## BaSrI<sub>3</sub> (space group Cm)
r2SCAN+rVV10 results
average volume per atom: 42 Å3/atom

## Na<sub>2</sub>SO<sub>3</sub> (space group P-3)
DFT-r2SCAN results
density: 2.69 g/cm3
energy above the convex hull of competing phases: 69 meV atom⁻¹
atomisation energy per atom: 4.08 eV/atom
experimental value: density 2.63 g/cm³ (printed as specific gravity), cohesive energy 2364 kJ/mol (enthalpy of atomisation at 298.15 K)

## CuOsO<sub>4</sub> (space group P2/c)
DFT-r2SCAN results
density: 8.40 g/cm3
energy above the convex hull of competing phases: 13 meV atom⁻¹
atomisation energy per atom: 4.86 eV/atom
electronic DOS g(E<sub>F</sub>): 0.31 per eV per atom

## Li2NiO2 (space group P-3m1)
r2SCAN+rVV10 results
average volume per atom: 8 Å3/atom
experimental value: Li2NiO2 (Immm): volume 9.39 Å³/atom (diffraction)

## Sr<sub>2</sub>CuAlO<sub>4</sub> (space group P4/mmm)
r2SCAN+rVV10 results
average volume per atom: 13 Å3/atom

## CoCrI<sub>4</sub> (space group P2<sub>1</sub>2<sub>1</sub>2)
a test of r2SCAN+U+rVV10's magnetic order (no splitting calculated) results
mean AM spin splitting at the HSE06 level: 0.000 eV

## Y3Pd4 (space group R-3)
DFT-r2SCAN results
density: 7.98 g/cm3
energy above the convex hull of competing phases: -22 meV atom⁻¹
atomisation energy per atom: 5.04 eV/atom
electronic DOS g(E<sub>F</sub>): 0.39 per eV per atom

## Al(OH)<sub>3</sub> (space group Cm)
r2SCAN+rVV10 results
average volume per atom: 7 Å3/atom
experimental value: Al(OH)3 (P21/c): volume 7.39 Å³/atom (diffraction)